First-principles data

Task: estimate the PBE result for MnCrO3 (space group R-3).
Answer: volume per atom 9.9 A^3/atom

Task: estimate the PET-OMAD-S (machine-learned potential) result for Bi2Na3 (space group C2/c).
Answer: volume per atom 30.1 A^3/atom

Task: estimate the MACE-MPA-0 (machine-learned potential) result for ZnMg3S4 (space group P4/mmm).
Answer: volume per atom 17.5 A^3/atom

Q: What does LDA give for SnPdCuAg (space group F-43m)?
A: The volume per atom is 15.5 A^3/atom.

Q: What does r²SCAN give for Y2O3 (space group P21/m) (+1.5% biaxial strain in the (010) plane)?
A: The volume per atom is 14.0 A^3/atom.
As measured, unstrained Y2O3 (Ia-3) has a volume of 15.07 Å³/atom (298 K, diffraction).

Task: estimate the PBEsol result for GeSiCSn (space group R3m) (-1% uniaxial strain along [0001]).
Answer: volume per atom 18.3 A^3/atom

Task: estimate the rev-vdW-DF2 result for WPtS4 (space group P2/m).
Answer: volume per atom 18.9 A^3/atom

Task: estimate the rigid-ion Morse (force field) result for Zr2SrBaO6 (space group P4/mmm) (+1.2% biaxial strain in the (001) plane).
Answer: volume per atom 14.9 A^3/atom